- orthorhombic calcium peroxide (CaO2) [#63], biaxial ε_∥ = -1.5%, (001) plane: GGA-PBEsol (remark: without LO-TO splitting) highest Γ-point phonon frequency 911 cm⁻¹
- rhombohedral B2Y3 [#166]: r2SCAN+D3(BJ) (remark: without LO-TO splitting) highest Γ-point phonon frequency 482 cm⁻¹
- tetragonal Ag2BeSe4Ti [#82], at p = 2 GPa: CAM-B3LYP (remark: without LO-TO splitting) highest Γ-point phonon frequency 458 cm⁻¹
- monoclinic As4Ba3Mg2 [#12], at p = 4.5 GPa: PET-OMAD-S+D3(BJ) (machine-learned potential) (remark: without LO-TO splitting) highest Γ-point phonon frequency 303 cm⁻¹
- zinc blende beryllium selenide, biaxial ε_∥ = -1.2%, (111) plane: CAM-B3LYP (remark: without LO-TO splitting) highest Γ-point phonon frequency 528 cm⁻¹ [experiment: BeSe (F-43m): highest zone-centre phonon = 501 cm⁻¹ (film, Raman scattering)]
- rhombohedral AlIn3Se6 [#146], biaxial ε_∥ = -1.5%, (0001) plane: SevenNet-0 (machine-learned potential) (remark: without LO-TO splitting) highest Γ-point phonon frequency 257 cm⁻¹
- orthorhombic Ba2O7Ta2 [#74]: GGA-PBEsol (remark: without LO-TO splitting) highest Γ-point phonon frequency 839 cm⁻¹
- orthorhombic F6NO2Ru [#65], at p = 1.5 GPa: SevenNet-0+D3(BJ) (machine-learned potential) (remark: without LO-TO splitting) highest Γ-point phonon frequency 2508 cm⁻¹
- trigonal Cd2Hg3S8Zn3 [#156]: r²SCAN (remark: without LO-TO splitting) highest Γ-point phonon frequency 337 cm⁻¹
- rock-salt GaN [Fm-3m], +4.5% biaxial strain in the (110) plane: AM05 (remark: without LO-TO splitting) highest Γ-point phonon frequency 203 cm⁻¹ [experiment: unstrained GaN (F-43m): highest zone-centre phonon = 552 cm⁻¹]
- trigonal Al3In3NP5 [#156]: N12 (remark: without LO-TO splitting) highest Γ-point phonon frequency 517 cm⁻¹
- orthorhombic Cu2SnTe3 [#44], biaxial ε_∥ = -0.8%, (001) plane: r²SCAN (remark: without LO-TO splitting) highest Γ-point phonon frequency 187 cm⁻¹
- rhombohedral Al4AsInSb4 [#160], uniaxial [11-20] strain of -0.75%: GGA-PBEsol (remark: without LO-TO splitting) highest Γ-point phonon frequency 349 cm⁻¹
- V2Rh3 [Immm], at 12 GPa: GGA-PBEsol (remark: without LO-TO splitting) highest Γ-point phonon frequency 281 cm⁻¹
- trigonal As2In3N [#156]: PET-MAD-S 1.6 (machine-learned potential) (remark: without LO-TO splitting) highest Γ-point phonon frequency 509 cm⁻¹
- monoclinic InSb2ScSe2Te4 [#6]: rVV10 (remark: without LO-TO splitting) highest Γ-point phonon frequency 212 cm⁻¹
- A15 SbV3 [#223]: r²SCAN (remark: without LO-TO splitting) highest Γ-point phonon frequency 278 cm⁻¹
- orthorhombic Hg5S3SeTe [#44]: r²SCAN (remark: without LO-TO splitting) highest Γ-point phonon frequency 247 cm⁻¹
- orthorhombic Br3F2NbRb2Se [#42]: r²SCAN (remark: without LO-TO splitting) highest Γ-point phonon frequency 617 cm⁻¹
- rhombohedral Pd3Si2 [#166], biaxial ε_∥ = -1.2%, (0001) plane: MACE-MPA-0 (machine-learned potential) (remark: without LO-TO splitting) highest Γ-point phonon frequency 333 cm⁻¹
- triclinic Ag2BiBr2I4Tl [#1]: GGA-PBEsol (remark: without LO-TO splitting) highest Γ-point phonon frequency 151 cm⁻¹
- monoclinic CdHg2In3Sb3Te3 [#8]: MACE-MPA-0 (machine-learned potential) (remark: without LO-TO splitting) highest Γ-point phonon frequency 166 cm⁻¹
- CdPb3S3Se [R3m], on the lattice of CdHg3S3Se: SevenNet-0 (machine-learned potential) (remark: doubtful: a control may not isolate what it is meant to, or may not be quite as described; without LO-TO splitting) highest Γ-point phonon frequency 270 cm⁻¹
- Au2AsPSe8 [P1]: PET-MAD-S 1.6+D3(BJ) (machine-learned potential) (remark: without LO-TO splitting) highest Γ-point phonon frequency 454 cm⁻¹